crystal	space group	functional	result	measured
SiS2-type BeBr2	-	PBE+D3(BJ)	mass density 3.554 g/cm^3; mean distance to the closest neighbouring atom 2.189 Å; a-axis length 5.505 Å; unit cell dimension b 10.42 Å; c-axis lattice parameter 5.499 Å; avg. distance from Br to its 2 NNs 2.189 Å	density 3.465 g/cm³ (orthorhombic, 298 K), a = 5.569, b = 10.405, c = 5.543 Å (diffraction, on the paper's own axes)
CdHg3Te4	P-43m	GGA-PBEsol	mass density 7.363 g/cm^3; mean distance to the closest neighbouring atom 2.818 Å; a-axis length 6.512 Å; avg. distance from Hg to its 4 NNs 2.821 Å; avg. distance from Cd to its 4 NNs 2.815 Å	-
SnGe2Si3N8	Pm	r²SCAN	mass density 4.557 g/cm^3; mean distance to the closest neighbouring atom 1.772 Å; a-axis length 7.870 Å; unit cell dimension b 3.047 Å; c-axis lattice parameter 7.976 Å; β angle of the conventional unit cell 118.7 degrees	-
AlInGa2O6	R3	GGA-PBEsol	mass density 6.183 g/cm^3; mean distance to the closest neighbouring atom 1.936 Å; a-axis length 5.074 Å; c-axis lattice parameter 13.63 Å; avg. distance from In to its 6 NNs 2.172 Å; avg. distance from Al to its 6 NNs 1.932 Å	-
Zr4GaAl3	Pmmm	GGA-PBE	mass density 5.569 g/cm^3; mean distance to the closest neighbouring atom 2.980 Å; a-axis length 3.053 Å; unit cell dimension b 6.086 Å; c-axis lattice parameter 8.275 Å; avg. distance from Zr to its 12 NNs 3.008 Å	-
Pt3IrSi4	Cm	r²SCAN	mass density 12.46 g/cm^3; mean distance to the closest neighbouring atom 2.409 Å; a-axis length 11.04 Å; unit cell dimension b 7.180 Å; c-axis lattice parameter 5.989 Å; β angle of the conventional unit cell 90.02 degrees	-
ordered Hf0.75Zr0.25N	Pm-3m	r²SCAN	mass density 12.19 g/cm^3; mean distance to the closest neighbouring atom 2.265 Å; a-axis length 4.531 Å; avg. distance from Zr to its 6 NNs 2.265 Å; avg. distance from Hf to its 6 NNs 2.265 Å	-
ordered Si0.25Ge0.75	P-4m2	GGA-PBEsol	mass density 4.645 g/cm^3; mean distance to the closest neighbouring atom 2.417 Å; avg. distance from Ge to its 4 NNs 2.432 Å; avg. distance from Si to its 4 NNs 2.407 Å	-
YScF6	Fm-3m	GGA-PBEsol	mass density 2.820 g/cm^3; mean distance to the closest neighbouring atom 2.034 Å; a-axis length 8.357 Å; avg. distance from Sc to its 6 NNs 2.015 Å; avg. distance from Y to its 6 NNs 2.164 Å	-
SnGeSi2O8	P1	GGA-PBEsol	mass density 3.185 g/cm^3; mean distance to the closest neighbouring atom 1.683 Å; a-axis length 5.121 Å; unit cell dimension b 5.217 Å; c-axis lattice parameter 7.328 Å; avg. distance from Ge to its 4 NNs 1.750 Å	-
AlGaAs2	Cm	DFT-LDA	mass density 4.580 g/cm^3; mean distance to the closest neighbouring atom 2.436 Å; a-axis length 14.78 Å; unit cell dimension b 3.975 Å; c-axis lattice parameter 6.875 Å; β angle of the conventional unit cell 117.7 degrees	-
HfGe3O8	C2/m	DFT-LDA	mass density 7.317 g/cm^3; mean distance to the closest neighbouring atom 1.897 Å; a-axis length 8.905 Å; unit cell dimension b 5.952 Å; c-axis lattice parameter 4.491 Å; β angle of the conventional unit cell 91.03 degrees	-
SnSiGe2O8	C2	GGA-PBEsol	mass density 3.796 g/cm^3; mean distance to the closest neighbouring atom 1.719 Å; a-axis length 7.053 Å; unit cell dimension b 7.027 Å; c-axis lattice parameter 7.416 Å; β angle of the conventional unit cell 90.03 degrees	-
Al2GaB3N3As3	P-62m	PBE+D3(BJ)	mass density 3.796 g/cm^3; mean distance to the closest neighbouring atom 1.882 Å; a-axis length 5.663 Å; c-axis lattice parameter 6.660 Å; avg. distance from Ga to its 3 NNs 1.931 Å; avg. distance from Al to its 3 NNs 1.867 Å	-
InAl4Sb5	Cm	GGA-PBEsol	mass density 4.552 g/cm^3; mean distance to the closest neighbouring atom 2.678 Å; avg. distance from Al to its 4 NNs 2.684 Å	-
Cd4STeSe2	Pm	DFT-LDA	mass density 5.730 g/cm^3; mean distance to the closest neighbouring atom 2.581 Å; a-axis length 6.037 Å; unit cell dimension b 4.290 Å; c-axis lattice parameter 8.586 Å; β angle of the conventional unit cell 90.03 degrees	-